DFT results

Formula & Space group & Case & Functional & Remark & Result & measured \\
\hline
Sr2Cd3O5 & Cmmm & - & HSE06 & doubtful & calculated smallest valence-to-conduction band gap at the same k-point 1.882 eV & - \\
orthorhombic Cu$_{2}$SiS$_{3}$ & Cmc2$_{1}$ & ε$_{biax}$ = -3% in the (001) plane & vdW-DF & - & calculated smallest valence-to-conduction band gap at the same k-point 1.260 eV & unstrained Cu2SiS3 (Cc): band gap = 2.56 eV (powder) \\
NbFe2In & Fm-3m & +2% biaxial strain in the (110) plane, other dimensions held & HSE06 & - & calculated smallest valence-to-conduction band gap at the same k-point 1.620 eV; energy difference ΔE with respect to the unstrained lattice 16.93 meV atom⁻¹; mean in-plane normal stress in the tension-positive convention 9.226 GPa & - \\
Zn8SeTe7 & P3m1 & -3% biaxial strain in the (10-10) plane, other dimensions held & HSE06 & - & calculated smallest valence-to-conduction band gap at the same k-point 1.649 eV; energy difference ΔE with respect to the unstrained lattice 19.80 meV atom⁻¹; mean in-plane normal stress in the tension-positive convention -3.985 GPa & - \\
K2NiF4-type calcium orthosilicate & - & under uniaxial strain of +2.4% in the [110] direction & r2SCAN & - & calculated smallest valence-to-conduction band gap at the same k-point 5.689 eV & - \\
rhombohedral AgLi$_{3}$Cl$_{4}$ & R3m & biaxially strained by +2% in the (0001) plane, cell otherwise fixed & GW (G0W0 from HSE06) & - & calculated smallest valence-to-conduction band gap at the same k-point 5.547 eV & - \\
monoclinic SiCO$_{2}$Cl & C2/m & - & HSE06 & - & calculated smallest valence-to-conduction band gap at the same k-point 2.526 eV & - \\
Pb2AlNbO6 & Fm-3m & - & GAM & - & calculated smallest valence-to-conduction band gap at the same k-point 2.776 eV & - \\
orthorhombic BiZnI & Cmcm & under uniaxial strain of +1.6% in the [001] direction & HSE06+D3(BJ) & - & calculated smallest valence-to-conduction band gap at the same k-point 0.421 eV & - \\
RbBe2F5 & C2 & - & HSE06 & - & calculated smallest valence-to-conduction band gap at the same k-point 9.318 eV & - \\
Sc2GaAlN4 & C2/m & at 2 GPa & HSE06 & - & calculated smallest valence-to-conduction band gap at the same k-point 2.801 eV & - \\
trigonal MgRbSbI$_{6}$ & P312 & - & r²SCAN-L & - & calculated smallest valence-to-conduction band gap at the same k-point 2.607 eV & - \\
trigonal Al$_{2}$GaIn$_{3}$N$_{6}$ & P3m1 & ε$_{biax}$ = +1.2% in the (0001) plane & HSE06 & - & calculated smallest valence-to-conduction band gap at the same k-point 1.654 eV; energy difference ΔE with respect to the unstrained lattice 3.778 meV atom⁻¹; mean in-plane normal stress in the tension-positive convention 3.801 GPa & - \\
KLiCu2Br4 & I222 & +0.5% uniaxial strain along [010] & GLLB-SC & - & calculated smallest valence-to-conduction band gap at the same k-point 5.045 eV & - \\
triclinic InAlY$_{2}$Br$_{8}$ & P$\bar{1}$ & - & evGW@r²SCAN & - & calculated smallest valence-to-conduction band gap at the same k-point 3.968 eV & - \\
NaInSe2 & P-3m1 & -3% biaxial strain in the (0001) plane & LDA & - & calculated smallest valence-to-conduction band gap at the same k-point 1.207 eV & - \\
LiCdPTe4 & I-4 & -2.4% uniaxial strain along [110] & HSE06 & - & calculated smallest valence-to-conduction band gap at the same k-point 1.831 eV; energy difference ΔE with respect to the unstrained lattice 1.012 meV atom⁻¹; longitudinal stress in uniaxial tension (+) or compression (−) -0.397 GPa & - \\
trigonal strontium zincate & P3$_{1}$21 & at the lattice parameters of BaZnO$_{2}$ & PBEsol & - & calculated smallest valence-to-conduction band gap at the same k-point 1.955 eV & SrZnO2 (Pnma): band gap = 3.95 eV (nanostructure, optical absorption edge) \\
BaO & P42/mnm & - & SCAN & - & calculated smallest valence-to-conduction band gap at the same k-point 2.154 eV & BaO (NaCl type, Fm-3m): smallest direct gap = 3.98 eV (single crystal, 2 K, direct gap at X point) \\
aluminium arsenide & - & under uniaxial strain of +3% in the [110] direction, other dimensions fixed & AK13 & - & calculated smallest valence-to-conduction band gap at the same k-point 3.010 eV & unstrained AlAs (F-43m): smallest direct gap = 3.02 eV \\
trigonal ZnHgCdSe$_{3}$ & P3m1 & - & HSE06 & - & calculated smallest valence-to-conduction band gap at the same k-point 0.914 eV & - \\
monoclinic Zn$_{4}$SeS$_{2}$Te & Cm & under uniaxial strain of +3.6% in the [100] direction & r2SCAN & - & calculated smallest valence-to-conduction band gap at the same k-point 1.073 eV & - \\
cubic InLaFr$_{2}$I$_{6}$ & Fm$\bar{3}$m & - & r2SCAN & - & calculated smallest valence-to-conduction band gap at the same k-point 2.596 eV & - \\
Cd2Hg4STe5 & P3m1 & +1% uniaxial strain along [1-100] & PBE0 & doubtful & calculated smallest valence-to-conduction band gap at the same k-point 0.499 eV & - \\